DFT results

1. tetragonal W3Mo [I4/mmm, tetragonal]: r2SCAN volume per atom 15.8 Å³/atom
2. orthorhombic B3AlSb3As [Pmm2, orthorhombic]: MACE-MPA-0 (machine-learned potential) volume per atom 19.5 Å³/atom
3. monoclinic Ir2P3N [P21, monoclinic]: LDA volume per atom 13.5 Å³/atom
4. GeSiCSn [Pmm2]: MACE-MPA-0 (machine-learned potential) volume per atom 18.8 Å³/atom
5. VZn8 [I4/mmm]: HSE06 volume per atom 14.8 Å³/atom
6. Ru2CuCo2 [Cm]: PET-OMat-S (machine-learned potential) volume per atom 12.4 Å³/atom
7. triclinic LiNaPb2Br5Cl [P1, triclinic]: r2SCAN volume per atom 30.6 Å³/atom
8. orthorhombic Zr2CoGe [Pmc21, orthorhombic]: r2SCAN volume per atom 17.7 Å³/atom
9. orthorhombic YGa3As4 [Pmm2, orthorhombic]: PBEsol volume per atom 25.2 Å³/atom
10. Ti4IrCo [P4/mmm]: r2SCAN volume per atom 14.9 Å³/atom
11. orthorhombic InAl4AsSb4 [Imm2, orthorhombic]: r2SCAN volume per atom 29.2 Å³/atom
12. triclinic Cd2Hg4Se3S3 [P1, triclinic]: PBEsol volume per atom 26.9 Å³/atom
13. NiAs-type VS: r2SCAN volume per atom 13.2 Å³/atom; vs experiment: volume 14.21 Å³/atom (diffraction)
14. tetragonal Cr3NAs [I4/mcm, tetragonal]: r²SCAN+rVV10 volume per atom 11.3 Å³/atom; vs experiment: volume 11.59 Å³/atom (diffraction)
15. rhombohedral Co3Cu [R-3m, rhombohedral]: r2SCAN volume per atom 11.0 Å³/atom
16. orthorhombic Ti2Ni3 [Cmcm, orthorhombic]: PBEsol volume per atom 12.4 Å³/atom
17. hexagonal TiAuAl [P-6m2, hexagonal]: EAM (force field) (remark: doubtful: it relaxed to a cell whose proportions differ from the given one's by over 8%) volume per atom 18.0 Å³/atom
18. tetragonal NaLi5Te2F2 [I4/mmm, tetragonal]: HSE06 volume per atom 15.7 Å³/atom
19. Ti2ZrS3Se3 [R3]: r²SCAN+D3(BJ) volume per atom 21.7 Å³/atom
20. In2Al3Ga3Te4S4 [Cm]: r²SCAN+D3(BJ) volume per atom 27.0 Å³/atom
21. orthorhombic NiSiSe [Pca21, orthorhombic]: r²SCAN+rVV10 volume per atom 15.2 Å³/atom
22. hexagonal Bi [P63/mmc, hexagonal]: r2SCAN volume per atom 45.0 Å³/atom; vs experiment: Bi (R-3m): volume 35.39 Å³/atom (diffraction)
23. CsRb2Na15As6 [P31m]: PBEsol volume per atom 29.0 Å³/atom
24. NaCl-type PuBi: PBEsol (remark: not the ground state) volume per atom 31.3 Å³/atom
25. tetragonal CaNiAsN [P4/nmm, tetragonal]: MACE-MPA-0 (machine-learned potential) volume per atom 15.1 Å³/atom
26. rhombohedral Ba6Ru2N6O [R-3, rhombohedral]: r2SCAN volume per atom 21.6 Å³/atom
27. orthorhombic Au2O3 [Fdd2, orthorhombic]: SevenNet-l3i5 (machine-learned potential) volume per atom 14.1 Å³/atom; vs experiment: volume 12.95 Å³/atom (diffraction)
28. hexagonal ScZrSe3 [P-6c2, hexagonal]: HISS volume per atom 24.0 Å³/atom
29. lisiguangite (CuPtBiS3): PBEsol volume per atom 19.6 Å³/atom; vs experiment: volume 20.32 Å³/atom (diffraction)
30. tetragonal Ta3Se12I [P4/mnc, tetragonal]: PBEsol volume per atom 26.2 Å³/atom
31. trigonal Sr5Ta2Sb2O15 [P3m1, trigonal]: MACE-MPA-0 (machine-learned potential) volume per atom 13.9 Å³/atom
32. cubic Mg6GeO8 [Fm-3m, cubic]: LDA volume per atom 9.7 Å³/atom